Simulation summary

r2SCAN+SOC predicts that Y2N (R-3m, no. 166) has an atomic volume of 21.1 A^3/atom.
BEEF-vdW gives ScMoSnN (P-6m2, no. 187) an atomic volume of 15.8 A^3/atom.
DFT (LDA) predicts that Mg4HgO5 (I4/m, no. 87) has an atomic volume of 10.2 A^3/atom.
DFT-r2SCAN gives NbIr5 (Cmmm, no. 65) an atomic volume of 14.7 A^3/atom.
mBEEF gives AgTlSe2 (R-3m, no. 166) (+2.4% (11-20) biaxial strain) an atomic volume of 24.0 A^3/atom. Experimentally, unstrained AgTlSe2 (P-31m) has a volume of 28.01 Å³/atom (diffraction).
DFT-r2SCAN gives Ni4AuGa3 (P4/mmm, no. 123) an atomic volume of 12.4 A^3/atom.
DFT-PBEsol predicts that Mg2SrS3 (P-3m1, no. 164) has an atomic volume of 20.2 A^3/atom.
SG4 gives SrLaPt4 (C2/m, no. 12) an atomic volume of 22.6 A^3/atom.
r2SCAN+SOC predicts that HfZr2Au (P4/mmm, no. 123) has an atomic volume of 21.2 A^3/atom.
r2SCAN+D3(BJ) gives Mo2WSe6 (Cm, no. 8) an atomic volume of 20.5 A^3/atom.
PET-OMAD-S (machine-learned potential) gives Ag2CdGeTe2Se2 (C2, no. 5) (+0.75% (100) biaxial strain) an atomic volume of 28.5 A^3/atom.
MS0 predicts that H4PbNCl3 (R3, no. 146) (at 8 GPa) has an atomic volume of 16.1 A^3/atom.
DFT-PBEsol predicts that PdIrGe (P4/nmm, no. 129) has an atomic volume of 15.4 A^3/atom.
r2SCAN+D3(BJ) predicts that Bi3SbSe2Te4 (Pm, no. 6) has an atomic volume of 32.5 A^3/atom.
MACE-MPA-0 (machine-learned potential) gives SrHg2Al2 (I4/mmm, no. 139) an atomic volume of 24.2 A^3/atom.
r2SCAN+SOC predicts that ZrTaAg (P4/nmm, no. 129) has an atomic volume of 19.2 A^3/atom.
DFT-HSE06 predicts that In2Ga2BSb5 (I-4m2) has an atomic volume of 28.8 A^3/atom.
DFT-r2SCAN predicts that Sc4PdNi2Cu (R-3m, no. 166) (+0.5% (10-10) biaxial strain) has an atomic volume of 16.6 A^3/atom.
DFT-HSE06 predicts that Y3N2 (R-3m, no. 166) has an atomic volume of 18.4 A^3/atom.
DFT-r2SCAN gives Sc3RhNi2 (P4/mmm) an atomic volume of 15.9 A^3/atom.
DFT-PBEsol predicts that BaAgGa3 (I4mm, no. 107) (+1.6% (001) biaxial strain) has an atomic volume of 22.6 A^3/atom.
DFT-PBEsol predicts that CoAlSi (P21/m) has an atomic volume of 13.3 A^3/atom.
DFT-PBEsol gives Ga3P2As (P3m1, no. 156) (-1.5% (0001) biaxial strain) an atomic volume of 20.4 A^3/atom.
DFT (LDA) gives TiVWSi6 (Fmm2, no. 42) an atomic volume of 13.1 A^3/atom.